Compound & Symmetry & System & experimental value & Functional & Remark & Result \\
\hline
Ge2Y2Te5 & P-3m1 & - & - & PBEsol & - & computed min. direct gap 0.875 eV \\
HfTa2Nb3C6 & Cm & +1.5% biaxial strain in the (100) plane & - & PBEsol & - & lattice parameter a 16.30 angstrom; b-axis lattice constant 3.207 angstrom; c-axis length 5.558 angstrom; ρ_calc 10.84 g/cm^3; average nearest-neighbour interatomic distance 2.235 angstrom; shortest Ta–neighbor distance in the first coordination shell 2.223 angstrom \\
ZnSnO2 & P21/m & - & - & vdW-DF-cx & - & volume 15.3 Å^3/atom \\
NaBiS2 & R-3m & ε_biax = -0.8% in the (0001) plane & - & r2SCAN+D3(BJ) & doubtful & orientationally averaged effective hole mass (harmonic average) 1.240 m_e \\
WMo & Cmmm & - & - & LDA & doubtful: the k-mesh, or the interpolation on it, may be too coarse & density of states within about 0.2 eV of the Fermi energy 0.565 states/eV per atom \\
MnFe2Co & P-6m2 & - & - & PBE & doubtful & density of states within about 0.2 eV of the Fermi energy 1.155 states/eV per atom; average vF 2.923 10⁵ m/s; degree of spin polarisation around EF -13.40 %; max. atomic spin moment ms 1.331 μ_B; free-carrier plasma energy averaged over all directions 5.549 eV; Drude plasma frequency for light polarized in the basal plane 5.728 eV \\
Ga3Al2P5 & R3m & - & - & r2SCAN+rVV10 & - & computed bandgap energy 1.87 eV \\
In2GaAl3N6 & Cm & +2.4% uniaxial strain along [100] & - & PBEsol & doubtful & orientationally averaged effective hole mass (harmonic average) 0.549 m_e \\
Na2Mn2AsSb & P4mm & +2.4% [110] uniaxial strain & - & PBEsol & - & volume 21.2 Å^3/atom \\
WS2 & - & sheet & - & optB86b-vdW & - & computed min. direct gap 1.903 eV \\
chalcopyrite-type ZnGeP2 & - & under uniaxial strain of +1.5% in the [001] direction, other dimensions fixed & - & PBEsol & - & conduction-band effective mass 0.35 m_e \\
AlSn & Pm-3m & - & - & PBE+D3(BJ) & doubtful & relative energy vs. the C2/m polymorph 39.08 meV atom⁻¹ \\
AuGa2 & Fm-3m & - & - & PBEsol & - & second-order elastic constant C44 26.97 GPa; free-carrier plasma energy averaged over all directions 7.660 eV; direction-averaged resistivity scaling figure of merit (ρ0λ) 10.25 10⁻¹⁶ Ω m²; Poisson's ratio (Voigt–Reuss–Hill average) 0.396; polycrystalline longitudinal sound velocity 3.414 km/s; polycrystalline shear wave velocity 1.417 km/s \\
MgZn3O4 & P3m1 & -1.2% biaxial strain in the (11-20) plane & Mg0.25Zn0.75O (alloy, wurtzite, P63mc): band gap 3.8 eV (film, 300 K, optical absorption) & PBEsol & - & computed min. direct gap 1.008 eV \\
LaYSc2O6 & I-42m & - & - & PBE & doubtful & orientationally averaged effective hole mass (harmonic average) 1.028 m_e \\
OsPb & P213 & - & - & LDA & - & volume 18.5 Å^3/atom \\
trigonal Te & - & +1.5% [11-20] uniaxial strain & unstrained Te (P3221): band gap 0.33 eV & r2SCAN+D3(BJ) & - & computed bandgap energy 0.36 eV \\
TiC & P63/mmc & - & a = 3.06 Å (hexagonal martensite, deformation-induced martensite); TiC (cubic, Fm-3m): density 4.93 g/cm³ (293 K) & PBEsol & - & ρ_calc 4.201 g/cm^3; average nearest-neighbour interatomic distance 2.069 angstrom; lattice parameter a 3.583 angstrom; c-axis length 4.257 angstrom; average distance from the Ti site to its 4 nearest neighbors 2.084 angstrom \\
HfMoN2 & P-3m1 & - & - & PET-OMat-S (machine-learned potential) & without LO-TO splitting & maximum zone-center phonon frequency (no LO-TO splitting) 508 1/cm \\
BiSbTe3 & Immm & - & - & TPSS & doubtful: it includes the strain energy of another functional's geometry & formation energy per atom -0.03 eV atom⁻¹ \\
NbRh & P4/mmm & - & - & AM05 & - & formation energy per atom -0.43 eV atom⁻¹ \\
Li2CuTeS3I & Cm & ε_biax = +2% in the (010) plane & - & PBE & - & orientationally averaged effective hole mass (harmonic average) 0.746 m_e; total energy per atom referenced to zero strain 2.513 meV atom⁻¹ \\
CuNbO3 & R-3c & -3.6% uniaxial strain along [1-100], other dimensions held & - & LDA & - & total energy per atom referenced to zero strain 17.35 meV atom⁻¹; σ (uniaxial, tension positive) -14.13 GPa \\
BaMnSb2 & I4/mmm & -1.5% [001] uniaxial strain & - & PBEsol & - & magnetic moment 0.00 μ_B/atom \\
NbTi3Si2Ge2 & Pm & ε_biax = -1.5% in the (001) plane & - & PBE & - & largest Ge–ligand distance in the first coordination shell 2.952 angstrom; perpendicular strain ε⊥ along the (001) normal 1.458 % \\
MnFeCo6 & P4/mmm & - & - & SevenNet-0 (machine-learned potential) & - & volume 10.9 Å^3/atom \\
monoclinic InSe & - & - & - & r2SCAN & doubtful: it includes the strain energy of another functional's geometry & relative energy vs. the R3m polymorph 39.25 meV atom⁻¹ \\
HfSi & P63/mmc & at 6 GPa & - & LDA & doubtful: the k-mesh, or the interpolation on it, may be too coarse & density of states within about 0.2 eV of the Fermi energy 0.362 states/eV per atom; average vF 4.310 10⁵ m/s \\
BiFeO3 & R3c & spin-polarized, FM & BiFeO3 (R3c): ordered moment 3.8 μB (for Fe, approximate) & PBE & - & density of states within about 0.2 eV of the Fermi energy 0.598 states/eV per atom; degree of spin polarisation around EF -64.30 %; max. atomic spin moment ms 2.817 μ_B \\
ScInN2 & Amm2 & - & - & PBEsol & - & orientationally averaged effective hole mass (harmonic average) 0.664 m_e \\
ZrMn6Si6 & P6/mmm & - & - & PBE & - & max. atomic spin moment ms 1.830 μ_B \\
GaAl3P4 & Cc & - & - & r2SCAN & - & volume 20.4 Å^3/atom \\